DFT results

GaBPAs in No. 160 (+1.2% biaxial strain parallel to (0001)) was studied in DD-RSH-CAM, where its calculated direct band gap equals 1.728 eV.
normal spinel Al₂MgO₄ was studied in TASK, where its calculated direct band gap equals 7.938 eV.
As measured, Al0.5In0.5P (alloy, F-43m) has a smallest direct gap of 2.61 eV (film, 6e+17 carriers per cm³, p-type cladding layer in laser structure, photoreflectance). Within HSE06@PBE, AlInP₂ in No. 115 (ε_[001] = +2%, uniaxial) is found to have a calculated direct band gap of 2.452 eV.
Al₂CuPTe₂ in No. 119 was studied in DFT-LDA, where its calculated direct band gap equals 0.677 eV.
NbAl₂LiO₆ in No. 146 was studied in GGA-PBEsol, where its calculated direct band gap equals 3.584 eV.
Within HSE, RbLiHgSe2 in I-4m2 is found to have a calculated direct band gap of 1.582 eV.
Within GW (G₀W₀@PBE), AgNCO in No. 160 (in the unit cell of NaNCO) is found to have a calculated direct band gap of 3.465 eV.
Within HSE, Cd₆Hg₂S₇Se in No. 156 (+1% biaxial strain parallel to (112̄0)) is found to have a calculated direct band gap of 1.220 eV, an energy relative to the unstrained structure of 1.151 meV/atom and a mean in-plane stress σ_∥ (positive = tensile) of 0.833 GPa.
C13H12N2O2 in P-1 (+2.4% biaxial strain in the (001) plane) was studied in GW (G₀W₀@r2SCAN), where its calculated direct band gap equals 5.347 eV.
In the lab, CdF2 (Fm-3m) shows a smallest direct gap of 8.4 eV. CdF2 in Pnma was studied in GGA-PBEsol, where its calculated direct band gap equals 2.796 eV.
Ga₄CdSb₄Se in No. 160 (+1.6% biaxial (0001) strain at constant perpendicular cell length) was studied in HSE, where its calculated direct band gap equals 0.595 eV, its energy relative to the unstrained structure equals 5.278 meV/atom and its mean in-plane stress σ_∥ (positive = tensile) equals 1.954 GPa.
Within r2SCAN0, In₆P₂AsSb₃ in No. 156 is found to have a calculated direct band gap of 0.564 eV.
Within mBEEF, Zn₂Cd₂Se₃Te in No. 5 (+0.5% biaxial strain parallel to (001)) is found to have a calculated direct band gap of 1.369 eV.
LaGaN2 in P3121 (-3.6% uniaxial strain along [0001], other dimensions held) was studied in DD-r2SCANH, where its calculated direct band gap equals 4.368 eV.
Within r²SCAN, Pb₂Zn₂KRb₃ in No. 6 (-2.25% biaxial (001) strain at constant perpendicular cell length) is found to have a calculated direct band gap of 0.656 eV.
Experimentally, unstrained SnSr2O4 (Cmce) has an optical gap of 4.6 eV (roughly, at an unstated temperature, by optical absorption). SnSr₂O₄ in No. 138 (+3.6% biaxial strain parallel to (001)) was studied in LC-ωPBE, where its calculated direct band gap equals 9.737 eV.
In the lab, unstrained Ta2SrO6 (orthorhombic, Pnma) shows a band gap of 4.4 eV. Within GGA-PBEsol, Ta₂SrO₆ in No. 162 (+2.4% biaxial (101̄0) strain at constant perpendicular cell length) is found to have a calculated direct band gap of 4.295 eV.
Experimentally, Kr (solid, Fm-3m) at ambient pressure has a band gap of 11.7 eV. Kr in No. 166 (at 8 gigapascals) was studied in r2SCAN+D4, where its calculated direct band gap equals 8.745 eV.
Within SCAN0, Rb3Na3Cd6AsP5 in P31m is found to have a calculated direct band gap of 1.681 eV.
Al₂GaAs₃ in No. 156 (+3.6% biaxial (0001) strain at constant perpendicular cell length) was studied in HSE, where its calculated direct band gap equals 1.369 eV, its m_h* (harmonic average over directions) equals 0.200 m_0 and its mean in-plane stress σ_∥ (positive = tensile) equals 5.890 GPa.
Within HSE, Rb₂Ge₂PAs in No. 156 is found to have a calculated direct band gap of 0.970 eV.
Within DD-RSH-CAM, C₃H₅AuFN in No. 11 is found to have a calculated direct band gap of 7.120 eV.
Within HSE, ZnMgSe₂ in No. 160 is found to have a calculated direct band gap of 2.750 eV.
Experiment gives unstrained In2S3 (β, tetragonal, spinel type, I41/amd) a smallest direct gap of 2.03 eV. In₂S₃ in No. 9 (uniaxial [010] strain of -4.5%, laterally clamped) was studied in HSE, where its calculated direct band gap equals 2.757 eV, its m_h* (harmonic average over directions) equals 0.966 m_0, its energy relative to the unstrained structure equals 7.601 meV/atom and its axial stress under uniaxial loading (tensile positive) equals -2.031 GPa.